As measured, Ta2Al (P42/mnm) has a formation enthalpy of -34.2 kJ/mol (298 K, Knudsen effusion mass spectrometry). According to rev-vdW-DF2, Ta₂Al (I4/mmm, #139) (remark: doubtful: it includes the strain energy of another functional's geometry) has a formation energy from the elements of -0.10 eV atom⁻¹. According to GGA-PBEsol, Ta₄FeZn (P4/mmm, #123) (remark: without LO-TO splitting) has a highest Γ-point phonon frequency of 216 1/cm. At the GGA-PBEsol level, Al₆PAs₅ (R3, #146) shows a cell volume per atom of 22.5 A^3/atom. At the r²SCAN+D3(BJ) level, CS2 (P42/mnm) shows a cell volume per atom of 26.6 A^3/atom. According to rev-vdW-DF2, W₂Mo₂SeTe₇ (Cm, #8) ((100) in-plane biaxial strain of +2%) has an average in-plane normal stress (+ tensile, − compressive) of 2.943 GPa. According to optB88-vdW, TiMo₄Ge₃ (I4/mmm, #139) has an average DOS within approximately ±0.2 eV of the Fermi level of 0.852 states/eV per atom. According to HSE06 hybrid DFT, La₂Zn₂Cu (C2/m, #12) has a cell volume per atom of 23.9 A^3/atom. As measured, unstrained Ti2InN (P63/mmc) has a = 3.077, c = 14.021 Å (powder, X-ray diffraction) and a density of 6.54 g/cm³ (theoretical density from lattice parameters). At the r2SCAN meta-GGA level, Ti₂InN MAX phase ((101̄0) in-plane biaxial strain of -0.8%) shows a unit-cell parameter a of 3.080 Å, a c of 13.93 Å, a crystallographic density D_x of 6.565 g/cm³, an average nearest-neighbor distance ⟨d_NN⟩ of 2.306 Å, a minimum distance from Ti to its nearest neighbors of 2.090 Å and a maximum first-shell Ti–neighbour separation r_max of 2.102 Å. According to r2SCAN meta-GGA, ordered Sc₀.₂₅Al₀.₇₅N (P4̄3m, #215) has a crystallographic density D_x of 3.316 g/cm³ and an average nearest-neighbor distance ⟨d_NN⟩ of 1.933 Å. According to PBEsol+DMFT, RbNaMnH6 (F-43m) has a computed band gap of 2.77 eV. According to r²SCAN+rVV10, ZrSn₃S₇Te (P3m1, #156) (same cell size and shape as TiSn₃S₇Te) has an average DOS within approximately ±0.4 eV of the Fermi level of 0.171 states/eV per atom. According to GLLB-SC, Ag₃P₁₁ (Cm, #8) ((100) in-plane biaxial strain of +2%) has a computed smallest direct gap of 1.907 eV. Measurements on UCuP2 (I4/mmm) find a saturation moment per atom of 0.245 μB (single crystal, magnetisation). At the HSE12s level, UCuP2 (I4/mmm) shows a magnetization M of 0.49 μB/atom. At the SevenNet-0 (machine-learned potential) level, Pb₂Ge₄SeTe₅ (C2/m, #12) shows a formation energy from the elements of -0.22 eV atom⁻¹. According to r2SCAN meta-GGA, Rb2AgCoCl6 (P-3m1) (remark: doubtful) has a hole conductivity effective mass (directional harmonic mean) of 3.370 m_e. At the r²SCAN+rVV10 level, HfMn₂Ni₉ (P4/mmm, #123) (+0.75% [100] uniaxial strain) shows an average DOS within approximately ±0.4 eV of the Fermi level of 0.594 states/eV per atom, a degree of spin polarisation around E_F of -26.15 % and a highest spin moment of any atom of 3.701 μ_B. At the r²SCAN+D3(BJ) level, W2SnS6 (P3m1) (-3% biaxial strain in the (0001) plane) (remark: doubtful: the gap is so narrow that the bands may be crossed or inverted) shows a computed smallest direct gap of 1.157 eV. According to GGA-PBEsol, HfTi3O8 (C222) has a cell volume per atom of 12.0 A^3/atom. At the MS1 level, HgGeTe (C2/m, #12) (at 1.5 GPa) shows a cell volume per atom of 27.4 A^3/atom. At the HSE06+D3 level, Sb₄S₃Se₂Te (P3m1, #156) (+0.75% [11̄00] uniaxial strain) shows a unit-cell parameter a of 3.995 Å, a c of 19.62 Å, a crystallographic density D_x of 5.347 g/cm³, an average nearest-neighbor distance ⟨d_NN⟩ of 2.774 Å, a minimum distance from S to its nearest neighbors of 2.643 Å and a maximum first-shell S–neighbour separation r_max of 2.899 Å. According to r2SCAN meta-GGA, Pd₄AuIn (C2/m, #12) ((001) in-plane biaxial strain of -0.8%) has a unit-cell parameter a of 8.859 Å, a lattice constant b of 3.918 Å, a c of 5.819 Å, a crystallographic density D_x of 12.73 g/cm³, an average nearest-neighbor distance ⟨d_NN⟩ of 2.796 Å and a minimum distance from In to its nearest neighbors of 2.791 Å. At the SevenNet-0+D3(BJ) (machine-learned potential) level, Hf₄ZrS₅Se₅ (P3m1, #156) shows a cell volume per atom of 22.7 A^3/atom. At the r2SCAN meta-GGA level, Ca₃CuN₂O (P4/mmm, #123) (+2% [001] uniaxial strain) shows a cell volume per atom of 15.0 A^3/atom. According to evGW0@PBEsol, PdO2F2 (P-1) (at 1 GPa) has a computed smallest direct gap of 2.818 eV. At the r2SCAN meta-GGA level, K₈NaLi₃As₄ (Imm2, #44) shows a cell volume per atom of 30.0 A^3/atom. At the AM05 level, Y₃MnAl₃Pb₂ (P6̄2m, #189) shows an average DOS within approximately ±0.2 eV of the Fermi level of 0.721 states/eV per atom, a degree of spin polarisation around E_F of -57.31 % and a highest spin moment of any atom of 2.135 μ_B. At the PBEsol+DMFT level, CaPdMn (Imma) (remark: not the ground state) shows a largest lasting magnetic moment of any d shell in the paramagnetic regime of 3.610 μ_B and a highest instantaneous on-site magnetic moment of the d electrons of 3.710 μ_B. At the HSE06 hybrid DFT level, Cs2InBiI6 (R3) (+1.5% shear strain between [1-100] and [0001]) (remark: doubtful: the cells may differ in a second way, such as a distortion that only some of them made, so their differences needn't come from the stated change) shows a computed smallest direct gap of 0.776 eV and a hole conductivity effective mass (directional harmonic mean) of 0.080 m_e. Measurements on C2H4N4 (Cc) find a volume of 10.35 Å³/atom (296 K, diffraction). According to r²SCAN+D3(BJ), C₂H₄N₄ (Cc, #9) has a cell volume per atom of 9.3 A^3/atom. At the r2SCAN meta-GGA level, Fe₂Co (P3̄m1, #164) ((0001) in-plane biaxial strain of -2.4%) shows an average DOS within approximately ±0.2 eV of the Fermi level of 0.379 states/eV per atom, a mean carrier speed at the Fermi energy of 6.147 10⁵ m/s, a degree of spin polarisation around E_F of -34.33 %, a highest spin moment of any atom of 2.824 μ_B, a local orbital moment on the most magnetic species of 0.052 μ_B and a strain-induced change in total energy of 18.43 meV per atom. At the PET-OMat-S (machine-learned potential) level, Pt₃Co₄Ge₄ (P3m1, #156) shows an elastic modulus C44 of 29.20 GPa, a Voigt-Reuss-Hill Poisson ratio ν_VRH of 0.389, a polycrystalline longitudinal elastic wave velocity v_l of 4.117 km s⁻¹, a transverse sound velocity v_t of the polycrystalline aggregate of 1.756 km s⁻¹ and a θ_D from the mean sound velocity of 243.8 K. At the GGA-PBEsol level, CsH₃Cd₂S₂O₁₀ (C2/m, #12) shows a cell volume per atom of 12.7 A^3/atom.